Calculated properties

LDA run on monoclinic GaBiS (C2/m) finished: V/N = 25.5 Å³ per atom
r²SCAN-L run on hexagonal W2N (P63/mmc) finished: density of states N(E) averaged over approximately E_F ± 0.2 eV = 0.620 states/eV per atom
r²SCAN run on tetragonal Ni2CuAl (P4/mmm) finished: bulk resistivity × MFP, basal plane = 23.12 10⁻¹⁶ Ω m², ρλ figure of merit for c-axis transport = 12.67 10⁻¹⁶ Ω m²
HSE run on monoclinic Ca4TeSIBr (P2/m) finished: polycrystalline longitudinal sound velocity = 3.766 km/s, shear sound speed (polycrystalline) = 2.184 km/s, θ_D from the mean sound velocity = 234.3 K
HSE run on CuAu-type CuInS2, (001) biaxial strain, ε = -0.5% finished: calculated bandgap energy = 1.21 eV [observed: unstrained CuInS2 (chalcopyrite): band gap 1.5 eV (direct, rounded value)]
vdW-DF-cx run on TaSi5C6 (P3m1) finished: density of states N(E) averaged over approximately E_F ± 0.4 eV = 0.179 states/eV per atom
SCAN run on zinc-blende AlAs (F-43m), at 4.5 GPa finished: V/N = 21.6 Å³ per atom [observed: AlAs (F-43m) at ambient pressure: volume 22.67 Å³/atom (diffraction)]
PET-OMat-S (machine-learned potential) run on tetragonal K2Na2OSe (P4mm), (100) biaxial strain, ε = -1.6% finished: strain energy per atom = 2.161 meV per atom, mean biaxial stress (tension positive) = -0.940 GPa
GGA-PBEsol run on trigonal ordered Hf1.5Zr0.5SnC (P3m1) finished: density of states N(E) averaged over approximately E_F ± 0.2 eV = 0.370 states/eV per atom, modulus of rigidity (Hill average) = 95.73 GPa, VRH Young's modulus = 235.8 GPa, elastic stiffness coefficient c11 = 258.9 GPa, elastic stiffness coefficient c12 = 67.28 GPa, elastic stiffness coefficient c13 = 100.8 GPa
MACE-MPA-0 (machine-learned potential) run on rhombohedral BeCdZn2Te4 (R3m) finished: modulus of rigidity (Hill average) = 19.17 GPa, VRH Young's modulus = 50.60 GPa, elastic stiffness coefficient c11 = 75.11 GPa, elastic stiffness coefficient c12 = 32.92 GPa, elastic stiffness coefficient c13 = 28.33 GPa, elastic stiffness coefficient c33 = 92.32 GPa
MS1 run on tetragonal ordered Ti0.5Zr0.5Zn (P4/mmm) finished: calculated bandgap energy = 0.00 eV
GFN1-xTB (tight binding) run on monoclinic ordered InAs0.75P0.25 (Cm) finished: V/N = 27.6 Å³ per atom
LAK run on rhombohedral GaAu2Sb (R-3m) (remark: doubtful: it includes the strain energy of another functional's geometry) finished: formation energy per atom = 0.03 eV atom⁻¹
HSE run on cubic YPd4Ag (F-43m) finished: B_0 = 129 GPa
HISS run on trigonal ordered Sn0.25Ge1.75Pb (P3m1) (remark: doubtful) finished: density of states N(E) averaged over approximately E_F ± 0.4 eV = 0.122 states/eV per atom
GGA-PBEsol run on tetragonal ZrSnO4 (I-4m2), (001) biaxial strain, ε = +2.4% finished: strain energy per atom = 11.25 meV per atom, mean biaxial stress (tension positive) = 5.429 GPa
rev-vdW-DF2 run on rhombohedral GaS (R3m), +3% equibiaxial strain in (0001), other strain components zero finished: strain energy per atom = 14.38 meV per atom, mean biaxial stress (tension positive) = 3.621 GPa
WC run on orthorhombic BaMg2O3 (Immm) finished: calculated bandgap energy = 3.16 eV
PET-MAD-S 1.6 (machine-learned potential) run on tetragonal ZrV2Ru3 (P4/mmm) finished: formation energy per atom = -0.40 eV atom⁻¹
RS-DDH run on scheelite-type CaMoO4 (I41/a) finished: calculated bandgap energy = 5.80 eV [observed: band gap 4.76 eV (single crystal, optical absorption edge)]
AM05+U run on monoclinic ordered Mg0.25Zn0.5Cd0.25Te (Pm) finished: orientationally averaged effective hole mass (harmonic average) = 0.277 m0
HSE03 run on orthorhombic V8NiPd (Cmmm) finished: density of states N(E) averaged over approximately E_F ± 0.4 eV = 0.982 states/eV per atom
HISS run on monoclinic VF2Cl2 (P2/c), 1.5 GPa finished: maximum site-projected spin moment = 0.842 μ_B
LDA (VWN) run on tetragonal ZrNi2Si2 (I4/mmm), 2.5 GPa finished: calculated bandgap energy = 0.00 eV